crystal & space group & system & experiment & theory & result \\
\hline
LiCaBi & F-43m & - & - & PBEsol & formation enthalpy -0.73 eV atom⁻¹ \\
WS2 & P63/mmc & +1% biaxial strain in the (0001) plane & unstrained WS2 (2H, P63/mmc): band gap = 1.35 eV & PBE & computed bandgap 0.88 eV \\
hafnium nitride & P63/mmc & - & HfN (Fm-3m): volume = 11.53 Å³/atom (diffraction) & PBE & average volume per atom 11.8 A^3/atom \\
Ba2Fe2OS2F2 & I4/mmm & - & a = 4.124, c = 19.088 Å & PBEsol & lattice parameter a 4.043 Å; c-axis lattice parameter 19.07 Å; calculated density 5.375 g/cc; mean nearest-neighbour (NN) spacing 2.401 Å \\
Cs3ZnBr5 & I4/mcm & -3% biaxial strain in the (001) plane & unstrained Cs3ZnBr5 (I4/mcm): a = 9.633, c = 15.141 Å (X-ray diffraction) & r2SCAN & lattice parameter a 9.382 Å; c-axis lattice parameter 15.70 Å; calculated density 4.152 g/cc; mean nearest-neighbour (NN) spacing 2.948 Å; shortest Br–X distance (X in the first shell) 2.410 Å; longest Br bond length in the first coordination shell 3.924 Å \\
alpha-lithium aluminate & R-3m & at 6 GPa & LiAlO2 (P41212) at ambient pressure: volume = 10.43 Å³/atom (345 K, diffraction) & PET-OMat-S (machine-learned potential) & average volume per atom 7.9 A^3/atom \\
GeSi5N8 & I-4 & +3% biaxial strain in the (001) plane & - & PBE & out-of-plane strain normal to (001) -3.047 % \\
Sc3AlN4 & Cmmm & -1% uniaxial strain along [001] & - & PBEsol & E(ε) − E(0) 1.347 meV per atom; axial stress under uniaxial loading (tensile positive) -4.146 GPa \\